Computed values

formula, space group, theory, remark, result, measured
Mn3CoB4, "Pm, #6", r²SCAN, -, maximum local magnetic moment 2.28 μB; magnetic polarization J 1.20 T; spin polarization ratio at the Fermi energy (absolute value) 31 %; energy gain of the FM state over the most stable alternative spin configuration 52 meV per magnetic atom, -
Cu4MnSe4, "I-42m, #121", r²SCAN, -, mean atomic volume 19.4 A^3/atom, -
Sc3TaN4, "Cmmm, #65", the RPA on the bulk modulus (on r²SCAN's orbitals), -, bulk modulus in the random-phase approximation 247 GPa, -
In3AlP4, I-42m, r²SCAN+rVV10, -, shear modulus of elasticity 38 GPa; Young's modulus (Y) 97 GPa, -
layered perovskite strontium orthotitanate, -, r²SCAN0, -, ΔEf -3.38 eV per atom, "formation enthalpy = -2288 kJ/mol (298 K, Kubaschewski's thermochemical tables)"
dicesium disulfide, "Immm, #71", r²SCAN, -, K0 13 GPa, -
cobalt borate phosphate, "Cm, #8", r²SCAN+U, -, K0 108 GPa, -
rhombohedral bismuth telluride, "R-3m, #166", r²SCAN+rVV10, -, mean atomic volume 35.1 A^3/atom, volume = 33.95 Å³/atom (diffraction)
Ag2Ga2Se3S, C2, HSE06, -, ΔEf -0.59 eV per atom, -
Sr3NpO6, "R-3, #148", r²SCAN, the magnetic order is undecided, maximum local magnetic moment 1.04 μB; magnetic polarization J 0.00 T; energy gain of the FM state over the most stable alternative spin configuration 0.0 meV per magnetic atom, -
strontium nitride iodide, "R-3m, #166", r²SCAN, -, calculated bandgap 2.27 eV, -
TiRhAs, "Pnma, #62", the RPA on formation and cohesion (on r²SCAN's orbitals), -, cohesive energy in the random-phase approximation 5.28 eV per atom, -
MnFe7, Im-3m, r²SCAN+DMFT at 600 K with a fixed double counting, -, "percentage of magnetic-ion-derived states at the poorer edge of the DMFT gap Eg, reported as 0 if Eg is zero or set by a wide band 0.00 %", -
Mo6ZnSi, "Pm-3, #200", r²SCAN, -, shear modulus of elasticity 133 GPa; Young's modulus (Y) 339 GPa, -
wurtzite ZnTe, P63mc, G₀W₀@r²SCAN (with r²SCAN's spin-orbit coupling added), -, "calculated G0W0+SOC direct band gap 2.34 eV; calculated ΔEg (direct minus fundamental, SOC-corrected G0W0) 0.00 eV", -
CuMn2(PO4)2, "P-1, #2", r²SCAN+U, -, mean atomic volume 11.8 A^3/atom, -